DFT results

When CsBaBr3 in Pnma is calculated with PET-OMat-S (machine-learned potential) (remark: without LO-TO splitting), the ω_max(Γ) is 141 cm⁻¹.
We ran DD-r2SCANH on Ag2Au2SnPbO4 in C2 (under biaxial strain of +0.5% in the (001) plane) and found that its theoretical lowest direct bandgap is 2.030 eV.
We ran PBEsol on NbVN2 in P-6 and found that its lowest q = 0 optical phonon frequency ν_opt (minus sign if imaginary) is 239.1 cm⁻¹.
We ran PET-OMat-S (machine-learned potential) on CaAuSb in P6_3mc (+2.4% axial strain in the [1-100] direction) and found that its strain energy is 2.991 meV per atom and its stress along the uniaxial loading direction (positive for tension) is 1.504 GPa.
We ran r2SCAN on Ba2Ag5BiSe2S4 in C2/m and found that its mean high-frequency relative permittivity is 8.081 and its polarization-averaged long-wavelength refractive index is 2.843.
When IrCuAl4 in I422 is calculated with rSCAN, the DOS within ~0.2 eV of EF is 0.336 states/eV per atom.
When Mg2ZnBN3 in P63/mmc is calculated with HSE06, the theoretical lowest direct bandgap is 2.082 eV.
When CaSnSb2O8 in Cmmm is calculated with HSE06, the lowest q = 0 optical phonon frequency ν_opt (minus sign if imaginary) is 106.2 cm⁻¹.
When MgO in P42/mnm is calculated with MACE-MPA-0 (machine-learned potential), the mean atomic volume is 12.7 Å³/atom. Experiment gives MgO (Fm-3m) a volume of 9.34 Å³/atom (296 K, diffraction).
When AsCl2Br in P1 is calculated with LDA, the mean atomic volume is 27.0 Å³/atom.
We ran TASK on BaMg2SeS2 in Immm and found that its hole eff. mass (directional harmonic avg.) is 0.548 mₑ.
When CsOsF6 in R-3m is calculated with HSE06 (remark: without LO-TO splitting), the ω_max(Γ) is 693 cm⁻¹.
When HgPb3S3Se in Pmmm is calculated with PET-OMAD-S (machine-learned potential), the Hill-averaged shear modulus GH is 19.69 GPa, the Hill-averaged Young's modulus is 52.90 GPa, the νH is 0.344, the longitudinal wave velocity of the polycrystalline aggregate is 3.159 km s⁻¹, the transverse acoustic velocity vT in polycrystalline form is 1.542 km s⁻¹ and the Debye temperature from elastic constants is 176.4 K.
We ran HSE06 on Zn2SnSiAs4 in I-42m (under biaxial strain of -1.6% in the (001) plane) and found that its theoretical band gap Eg is 0.81 eV.
When Ta2Nb4C3N3 in P3m1 is calculated with PBEsol, the DOS within ~0.4 eV of EF is 0.385 states/eV per atom, the Hill-averaged shear modulus GH is 170.4 GPa, the Hill-averaged Young's modulus is 436.5 GPa, the elastic stiffness coefficient c11 is 598.5 GPa, the elastic stiffness coefficient c12 is 201.0 GPa and the elastic stiffness coefficient c13 is 185.0 GPa.
When ScGaZnO4 in R3m ((0001) biaxial strain, ε∥ = +1.5%, ε⊥ = 0) is calculated with r2SCAN, the lowest q = 0 optical phonon frequency ν_opt (minus sign if imaginary) is 107.1 cm⁻¹, the mean high-frequency relative permittivity is 4.079, the polarization-averaged long-wavelength refractive index is 2.019 and the ne − no is -0.030.
We ran PBEsol on Ag4CuAl5 in P-6m2 and found that its bulk modulus B0 is 110 GPa.
We ran LDA on Sr5MgO6 in C2/m ((100) biaxial strain, ε∥ = +3%, ε⊥ = 0) and found that its theoretical band gap Eg is 3.22 eV.
We ran r2SCAN on Sc7In in Fm-3m and found that its mass density is 3.670 g/cc, its mean nearest-neighbor separation is 3.251 Å, its cell parameter a is 9.195 Å and its average Sc-site bond length (12 nearest neighbors) is 3.251 Å.
We ran HSE06 on LiBiS2 in R-3m (under biaxial strain of -0.75% in the (0001) plane) and found that its theoretical lowest direct bandgap is 2.069 eV.
We ran LDA on AuPd3 in Pmm2 and found that its DOS within ~0.2 eV of EF is 1.682 states/eV per atom and its ⟨vF⟩ is 2.182 10⁵ m/s.
We ran CAM-B3LYP on Rb2AuI in Cmcm and found that its bulk modulus B0 is 10 GPa.
When Ti4Co7Ni in P2/m is calculated with r2SCAN, the mean atomic volume is 11.9 Å³/atom.
We ran HSE06 on Cd2PbS2Se in P1 (same cell size and shape as Cd2HgS2Se) and found that its lowest q = 0 optical phonon frequency ν_opt (minus sign if imaginary) is 27.21 cm⁻¹.